Simulation summary

1. In1 N4 Sc2 Y1 (R3m, No. 160), -3.6% biaxial strain parallel to (0001), zero out-of-plane strain: DFT-r2SCAN hole mass (harmonic mean over directions) 0.411 m_e
2. YNiAl (P-62m): r²SCAN+rVV10 density of states within about 0.2 eV of the Fermi level 0.702 states/eV per atom
3. 2H-WSe2 (P63/mmc): PBE0 calculated band gap 2.16 eV; vs experimental value: band gap = 1.2 eV (indirect)
4. Au1 O2 Tl1 (P4mm, No. 99): DFT-r2SCAN density of states within about 0.2 eV of the Fermi level 0.717 states/eV per atom, mean Fermi velocity 3.703 10⁵ m/s
5. wurtzite BAs (P63mc, No. 186): GFN1-xTB (tight binding) volume 13.1 Å³/atom; vs experimental value: BAs (F-43m): volume = 13.63 Å³/atom (diffraction)
6. In2GaAlN4 (I-4), +1.5% biaxial strain in the (001) plane: DFT-PBEsol lattice constant a 4.803 Å, lattice constant c 9.099 Å, density 6.050 g/cm³, mean distance to the nearest neighbour 1.978 Å, shortest distance from Al to its first shell of neighbours 1.905 Å, longest distance from Al to its first shell of neighbours 1.905 Å
7. Cl6 Cr1 Ti1, two-dimensional crystal: DFT-PBE ionization energy 5.04 eV
8. B1 NaF, -1% [110] uniaxial strain: DFT (LDA) calculated smallest direct gap 6.482 eV; vs experimental value: unstrained NaF (NaCl structure, Fm-3m): band gap = 11.6 eV
9. Cs2 F6 Zr1 (P-3m1, No. 164): DFT-PBEsol (remark: doubtful) mean distance to the nearest neighbour 2.251 Å, mean distance from the Zr site to its 6 nearest neighbours 2.014 Å
10. Co2NF (R3m): DFT-r2SCAN mean Fermi velocity 2.863 10⁵ m/s, largest spin moment on one atom 2.034 μB
11. Mo1 Ta3 (P4/mmm, No. 123): DFT (LDA) lattice constant a 4.551 Å, lattice constant c 3.221 Å, density 15.90 g/cm³, mean distance to the nearest neighbour 2.788 Å, shortest distance from Mo to its first shell of neighbours 2.788 Å, longest distance from Mo to its first shell of neighbours 2.788 Å
12. Ag (Fm-3m): DFT-PBEsol density of states within about 0.2 eV of the Fermi level 0.262 states/eV per atom, mean Fermi velocity 14.21 10⁵ m/s, shear modulus (Hill average) 35.15 GPa, Young's modulus (Hill average) 95.97 GPa, elastic constant C11 143.5 GPa, elastic constant C12 106.1 GPa; vs experimental value: shear modulus = 30.3 GPa (293 K, isotropic aggregate), Young's modulus = 80 GPa (bulk), C11 = 124 GPa (single crystal, 300 K), C12 = 93.67 GPa (single crystal, 293 K, adiabatic)